Calculated properties

| Formula | Symmetry | Case | measured | Functional | Remark | Result |
|---|---|---|---|---|---|---|
| GdVO4 | I41/amd | - | highest zone-centre phonon 884 cm⁻¹ (Raman) | harmonic phonons (r²SCAN, with PBEsol+U's Born charges) | - | lowest zone-centre optical mode frequency calculated with r2SCAN (negative if imaginary) 89 cm-1; frequency of the top phonon branch at Γ at the r2SCAN level, ignoring LO-TO splitting 905 cm-1; minimum r2SCAN phonon frequency at cell-doubling zone-boundary points (negative if imaginary) 47 cm-1; frequency of the leading phonon instability in r²SCAN (negative, 0 if no mode is unstable) 0 cm-1; ω_max (r2SCAN) 958 cm-1; average phonon frequency ⟨ω⟩ calculated with r2SCAN 378 cm-1 |
| dithallium tritelluride | C2/c | - | - | r²SCAN, harmonic | - | lowest zone-centre optical mode frequency calculated with r2SCAN (negative if imaginary) 20 cm-1; frequency of the top phonon branch at Γ at the r2SCAN level, ignoring LO-TO splitting 151 cm-1; minimum r2SCAN phonon frequency at cell-doubling zone-boundary points (negative if imaginary) 11 cm-1; frequency of the leading phonon instability in r²SCAN (negative, 0 if no mode is unstable) 0 cm-1; ω_max (r2SCAN) 155 cm-1; average phonon frequency ⟨ω⟩ calculated with r2SCAN 60 cm-1 |
| sodium triniobate | Ibam | - | - | r²SCAN, harmonic | - | lowest zone-centre optical mode frequency calculated with r2SCAN (negative if imaginary) 85 cm-1; frequency of the top phonon branch at Γ at the r2SCAN level, ignoring LO-TO splitting 863 cm-1; minimum r2SCAN phonon frequency at cell-doubling zone-boundary points (negative if imaginary) 64 cm-1; frequency of the leading phonon instability in r²SCAN (negative, 0 if no mode is unstable) 0 cm-1; ω_max (r2SCAN) 878 cm-1; average phonon frequency ⟨ω⟩ calculated with r2SCAN 375 cm-1 |
| GeS2 | P42/nmc | - | - | r²SCAN+D4, harmonic | - | lowest zone-centre optical mode frequency calculated with r2SCAN (negative if imaginary) 39 cm-1; frequency of the top phonon branch at Γ at the r2SCAN level, ignoring LO-TO splitting 463 cm-1; minimum r2SCAN phonon frequency at cell-doubling zone-boundary points (negative if imaginary) 20 cm-1; frequency of the leading phonon instability in r²SCAN (negative, 0 if no mode is unstable) 0 cm-1; ω_max (r2SCAN) 464 cm-1; average phonon frequency ⟨ω⟩ calculated with r2SCAN 241 cm-1 |
| Ho2Ge2O7 | Fd-3m | element: Ho | - | r²SCAN, harmonic | - | lowest zone-centre optical mode frequency calculated with r2SCAN (negative if imaginary) 59 cm-1; frequency of the top phonon branch at Γ at the r2SCAN level, ignoring LO-TO splitting 763 cm-1; minimum r2SCAN phonon frequency at cell-doubling zone-boundary points (negative if imaginary) 60 cm-1; frequency of the leading phonon instability in r²SCAN (negative, 0 if no mode is unstable) 0 cm-1; ω_max (r2SCAN) 788 cm-1; average phonon frequency ⟨ω⟩ calculated with r2SCAN 383 cm-1 |
| C4H6N10 | P21/c | - | - | r²SCAN+rVV10, harmonic | relaxed again to an a axis 17% shorter than its try's | lowest zone-centre optical mode frequency calculated with r2SCAN (negative if imaginary) -56 cm-1; frequency of the top phonon branch at Γ at the r2SCAN level, ignoring LO-TO splitting 3603 cm-1; minimum r2SCAN phonon frequency at cell-doubling zone-boundary points (negative if imaginary) -11 cm-1; frequency of the leading phonon instability in r²SCAN (negative, 0 if no mode is unstable) -56 cm-1; ω_max (r2SCAN) 3617 cm-1 |
| Sc4 Si1 Te3 | P63/mmc | element: Te | - | r²SCAN+rVV10, harmonic | - | lowest zone-centre optical mode frequency calculated with r2SCAN (negative if imaginary) 39 cm-1; frequency of the top phonon branch at Γ at the r2SCAN level, ignoring LO-TO splitting 315 cm-1; minimum r2SCAN phonon frequency at cell-doubling zone-boundary points (negative if imaginary) 22 cm-1; frequency of the leading phonon instability in r²SCAN (negative, 0 if no mode is unstable) 0 cm-1; ω_max (r2SCAN) 333 cm-1; average phonon frequency ⟨ω⟩ calculated with r2SCAN 170 cm-1 |
| Ba3 Cl1 In1 Se4 | I4/mcm | - | - | r²SCAN, harmonic | - | lowest zone-centre optical mode frequency calculated with r2SCAN (negative if imaginary) -9 cm-1; frequency of the top phonon branch at Γ at the r2SCAN level, ignoring LO-TO splitting 239 cm-1; minimum r2SCAN phonon frequency at cell-doubling zone-boundary points (negative if imaginary) -33 cm-1; frequency of the leading phonon instability in r²SCAN (negative, 0 if no mode is unstable) -33 cm-1; ω_max (r2SCAN) 259 cm-1 |